First-principles data

1. monoclinic In2AlPAs2 [Pm, monoclinic], +2% uniaxial strain along [001]: PBEsol elastic strain energy 3.296 meV atom⁻¹, stress along the uniaxial loading direction (positive for tension) 2.100 GPa
2. Ga2CS [P-4m2]: HSE06 calculated band-gap energy 1.10 eV
3. rhombohedral SnGe6Se3Te4 [R3m, rhombohedral]: rev-vdW-DF2 heat of formation -0.18 eV/atom
4. tetragonal Zr5NiZn4 [P4/mmm, tetragonal]: r2SCAN atomic volume 17.9 Å³/atom
5. Sr2CdGeN [P21/m], -3% biaxial strain in the (001) plane: r2SCAN+D3(BJ) (remark: doubtful) elastic strain energy 15.39 meV atom⁻¹
6. orthorhombic Nb6Cr5Ni [Immm, orthorhombic]: PBEsol density of electronic states g(E) within roughly 0.4 eV on either side of the Fermi level 0.945 states/eV per atom
7. monoclinic AuInGeSe2S2 [C2, monoclinic], +1.6% uniaxial strain along [100]: PBEsol elastic strain energy 1.496 meV atom⁻¹, stress along the uniaxial loading direction (positive for tension) 1.302 GPa
8. orthorhombic molybdenum trioxide [Cmcm, orthorhombic]: BEEF-vdW (remark: doubtful: it relaxed to a cell whose proportions differ from the given one's by over 8%) atomic volume 14.1 Å³/atom; vs expt.: MoO3 (Pnma): volume = 12.68 Å³/atom (diffraction)
9. trigonal CsLiTeSe [P3m1, trigonal]: HSE06 atomic volume 37.0 Å³/atom
10. beta-zirconium monosilicide [Cmcm, orthorhombic], +2.25% uniaxial strain along [100]: r2SCAN-L calculated band-gap energy 0.00 eV; vs expt.: unstrained ZrSi (phase not stated): band gap = 0 eV (metallic, no gap)
11. orthorhombic MgZr6Al [Cmmm, orthorhombic], Cmmm order: PET-OMAD-S (machine-learned potential) heat of formation -0.15 eV/atom
12. MnFePtNi5 [Amm2], +1% uniaxial strain along [100]: PBEsol total magnetic moment per atom 1.20 μB per atom